Calculated properties

α-quartz SiO2 (P3221), at 4.5 GPa by GW (G0W0 from PBE) => calculated energy gap 9.3 eV; vs expt.: SiO2 (quartz, P3121) at ambient pressure: band gap 9.0 eV (approximate)
BiYO2Te (I4mm) by AM05 => electron band mass 0.19 m_0
tetragonal VMoN₂ (#123) by DFT (PBE) => cell volume per atom 10 A^3/atom
trigonal ordered HgS₀.₅Te₀.₅ (#156) by PET-OMat-S (machine-learned potential) (remark: without LO-TO splitting) => highest-frequency Γ mode without LO–TO splitting 218 1/cm
orthorhombic BiTaO₄ (bismuth tantalate) (#36) by DFT (PBE) => calculated lowest direct band-gap energy E_dir 3.025 eV; vs expt.: BiTaO4 (P-1): band gap 2.77 eV (powder, UV-visible diffuse reflectance)
LiZnSb (P4/nmm) by rev-vdW-DF2 (remark: doubtful) => average DOS within approximately ±0.2 eV of the Fermi level 0.082 states/eV per atom
monoclinic ordered Zr₀.₅Ti₀.₅O₂ (#13) by r2SCAN meta-GGA => electron band mass 0.76 m_0
cubic MgIr₂Ge (#225) by r2SCAN meta-GGA => lowest zone-center optical phonon frequency (negative if imaginary) 143.6 1/cm
trigonal NbC (niobium carbide) (#156) by DFT (PBE) => average DOS within approximately ±0.2 eV of the Fermi level 0.768 states/eV per atom
K2ClBr (R-3m), +1% biaxial strain in the (0001) plane by r2SCAN meta-GGA => E(ε) − E(0) 0.377 meV per atom, mean in-plane stress (negative in compression) 0.237 GPa
monoclinic InB₅P₆ (#8) by PET-OMat-S (machine-learned potential) => ΔE_f -0.1 eV/atom
BiSbSe₂Te, sheet, +2% uniaxial strain along a shortest lattice vector by HSE06 hybrid DFT => calculated energy gap 1.2 eV